Compound	Symmetry	System	Functional	Remark	Average volume per atom [Å³/atom]	measured
rutile HfO2	-	(001) in-plane biaxial strain of -2%	PET-OMat-S (machine-learned potential)	-	12.4	unstrained HfO2 (P21/c): volume 11.53 Å³/atom (diffraction)
monoclinic WMoSe4	Cm	at p = 6 GPa	HSE06+D3	-	18.2	-
Cu2HgGeTe2SSe	Cm	-	PET-MAD-S 1.6 (machine-learned potential)	-	25.1	-
trigonal AlSCl	P3m1	-	r2SCAN+D3(BJ)	-	23.2	-
tetragonal RuPb2	I4/mcm	at p = 4.5 GPa	PBEsol	-	20.5	-
AsGa3N4	R3m	-	r²SCAN	-	12.5	-
orthorhombic YSc2InN4	Pmm2	(010) in-plane biaxial strain of -1%	SevenNet-0 (machine-learned potential)	-	12.6	-
rhombohedral CSi7	R3	-	GFN1-xTB (tight binding)	doubtful: the cells may differ in a second way, such as a distortion that only some of them made, so their differences needn't come from the stated change	17.3	-
Sr4N2HCl	R-3m	-	PET-MAD-S 1.6 (machine-learned potential)	-	21.5	-
trigonal KGeSb	P3m1	-	r²SCAN	-	31.9	-
monoclinic SrOBr	C2/m	at p = 6 GPa	PET-MAD-S 1.6+D3(BJ) (machine-learned potential)	-	19.7	-
rhombohedral ZnSnN2	R-3m	-	r²SCAN	-	11.2	-